Calculated properties

According to r2SCAN, CoFeZrGe2 in I-4m2 has a formation energy of -0.3 eV per atom.
According to r2SCAN, Al8Fe4Th in I4/mmm has a net magnetic moment of 0.0 μB per atom.
At the r2SCAN level, Ga4NiYb in Cmcm shows a resistivity times mean free path along worst axis of 31.0 ×10⁻¹⁶ Ω m².
At the r2SCAN level, Ga6Sr5O14 in P2_1/c shows an electron density of states mass of 0.37 m_e, an effective density of conduction states at 300 K of 5.7e+18 per cm³, a distance to the next conduction band of 1.31 eV, a hole mass of 13 m_e, a hole density of states mass of 13 m_e and an effective density of valence states at 300 K of 1.1e+21 per cm³.
According to r2SCAN, Y2Ru2Si in C2/c has a plasma frequency of 2.13 eV, a rms Fermi velocity of 2.81 ×10⁵ m/s, a resistivity times mean free path of 33.0 ×10⁻¹⁶ Ω m², a lowest plasma frequency of 1.63 eV, a highest plasma frequency of 2.75 eV and a resistivity times mean free path along best axis of 21.5 ×10⁻¹⁶ Ω m².
At the r2SCAN level, Y5RhPt2 in Pbam shows a permittivity at 633 nm (ε1) of -4.0 and a permittivity at 633 nm (ε2) of 16.
At the r2SCAN level, MgCu2Zn in P4/mmm shows a calculated band gap of 0.0 eV.
At the r2SCAN level, FeGdB4 in Pbam shows an electrons per atom (filled shells, B 2p) of 2.5 and a band centre from the Fermi level (filled shells, B 2p) of -4.40 eV.
According to r2SCAN, GaY4TeS2 in P2/m has an electrons per atom (filled shells, Te 5s) of 1.6, a band centre from the Fermi level (filled shells, Te 5s) of -12.63 eV, an electrons per atom (filled shells, Te 5p) of 4.5, a band centre from the Fermi level (filled shells, Te 5p) of -4.21 eV, an electrons per atom (filled shells, S 3p) of 4.7 and a band centre from the Fermi level (filled shells, S 3p) of -5.14 eV.
At the r2SCAN level, Ga2Ir4FeMg in P4/mmm shows an elastic constant (C11) of 395 GPa, an elastic constant (C12) of 135 GPa, an elastic constant (C13) of 168 GPa, an elastic constant (C33) of 349 GPa, an elastic constant (C44) of 131 GPa and an elastic constant (C66) of 89.3 GPa.
According to r2SCAN, tetragonal cesium azide has a shear modulus of 6.3 GPa, a Young's modulus of 17.0 GPa, a Poisson ratio of 0.34, a density of 3.32 g/cm³, a hydrostatic bulk modulus of 17.8 GPa and a universal anisotropy index of 0.23. In experiments on it, the density is 3.5 g/cm³ (approximate) and the bulk modulus is 18 GPa.
According to r2SCAN, FeNb4P in P4/mcc has a net magnetic moment of 0.2 μB per atom.
At the r2SCAN+rVV10 level, ScY3La2Te6 in C2/m shows an electrons per atom (filled shells, La 5d) of 2.3, an electrons per atom (filled shells, La 4f) of 0.2, a band centre from the Fermi level (filled shells, La 4f) of -1.98 eV, an electrons per atom (filled shells, Y 4d) of 2.2, an electrons per atom (filled shells, Sc 3d) of 1.9 and a band centre from the Fermi level (filled shells, Sc 3d) of -2.51 eV.
According to r2SCAN, SrMgF4 (strontium magnesium fluoride) in P2_1 has a volume of 13 Å³ per atom. As measured, SrMgF4 (P21) has a volume of 13.31 Å³/atom (298 K, diffraction).
At the r2SCAN level, C7H20ClO2PSi2 in P-1 shows a r2SCAN gap without the coupling of 6.26 eV.
At the r2SCAN level, PdCa2Ge in P2_1/m shows an interband ε2 (0.5 eV) of 14, an interband ε2 (0.75 eV) of 14, an interband ε2 (1 eV) of 14, an interband ε2 (1.25 eV) of 26, an interband ε2 (1.5 eV) of 27 and an interband ε2 (2 eV) of 13.